Calculated properties

formula  symmetry  case  method  remark  result  observed
strontium hafnium oxide  Pm-3m, cubic  on the lattice of SrTiO3  r2SCAN  -  VRH shear modulus G 149.9 GPa; Hill Young's modulus E_H 388.9 GPa; elastic constant C11 666.8 GPa; elastic constant C12 145.7 GPa; elastic constant C44 101.8 GPa  unstrained SrHfO3 (orthorhombic perovskite, Pnma): shear modulus = 87.9 GPa (ceramic, 298 K, 91% dense, ultrasonic pulse-echo), Young's modulus = 220 GPa (ceramic, 298 K, 91% dense, ultrasonic pulse-echo)
InAl2P2As  P3m1, trigonal  -  r2SCAN  -  harmonic average of the effective mass of holes over crystal directions 0.291 m_0  -
CuAsF4  R-3m  on the lattice of CuSbF4  HSE03  -  calculated energy band gap 1.81 eV  -
willemite-II trisilicon tetranitride  -  -  LAK  -  cell volume per atom 9.6 Å3/atom  Si3N4 (P63/m): volume = 10.39 Å³/atom (200 K, diffraction)
YSc4InN6  Cm, monoclinic  -  r2SCAN  without LO-TO splitting  highest-frequency Γ mode without LO–TO splitting 654 1/cm  -
CuIn5Se8  P-42m, tetragonal  -  PET-MAD-S 1.6 (machine-learned potential)  -  cell volume per atom 28.1 Å3/atom  -
WTa5Cr2N8  C2/m  -  MACE-MPA-0 (machine-learned potential)  -  cell volume per atom 10.2 Å3/atom  -
Sn2GeSiO8  Pm, monoclinic  +0.5% biaxial strain in the (001) plane  PBE  -  CBM effective mass 0.21 m_0  -
GeSi3O8  Pmmm, orthorhombic  at 15 GPa  PBEsol  -  calculated direct band gap 4.584 eV  -
TiCo2Hg  Fm-3m, cubic  on the lattice of TiCo2Sn  PBE  -  bulk modulus 159 GPa  -
AuGaSSe  R3m, rhombohedral  -  PBE+D3(BJ)  -  cell volume per atom 21.6 Å3/atom  -
HfZr2VO8  I-42m, tetragonal  -  PBEsol  -  largest single-site spin moment (m_max) 0.916 μB  -
PdNi6  R-3, rhombohedral  -  MACE-MPA-0 (machine-learned potential)  -  cell volume per atom 11.6 Å3/atom  -
Al3NSb2  I-4m2, tetragonal  -  PBE  -  formation enthalpy -0.09 eV per atom  -
SbNbO4  P2_1/c, monoclinic  started as P21/c  HSE06@PBE  -  calculated energy band gap 3.71 eV  SbNbO4 (Pna21): band gap = 3.12 eV (powder)
La3Al  Pm-3m  -  PBEsol  -  cell volume per atom 29.2 Å3/atom  -
MnFe6Pt  Cmmm, orthorhombic  -  PBE  -  distance from Mn to its farthest first-shell neighbor 2.504 Å  -
Ce3ZrO8  P4/mmm, tetragonal  started as P-4m2  PBE  -  calculated direct band gap 2.035 eV  -
Mg5S2Se2Te  Imm2, orthorhombic  -  PBEsol  -  CBM effective mass 0.20 m_0  -
CoSi  P63/mmc  started as NiAs type  MACE-MPA-0 (machine-learned potential)  -  relative energy vs. the P213 polymorph 258.4 meV per atom  -
HfWS2Se2  P3m1, trigonal  at 1 GPa  PBE+D3(BJ)  -  calculated energy band gap 0.00 eV  -
Mg4HfTiO8  P222_1, orthorhombic  +2.4% biaxial strain in the (001) plane, other dimensions held  TPSS  -  calculated energy band gap 3.63 eV  -
MgCdIn4Te8  F-43m, cubic  -  PET-OMAD-S (machine-learned potential)  -  frequency of the lowest Γ-point optical mode (negative values denote imaginary frequencies) 25.86 1/cm  -
In3GaP4  R3m  -1.5% uniaxial strain along [0001]  PBEsol  -  cell volume per atom 23.9 Å3/atom  -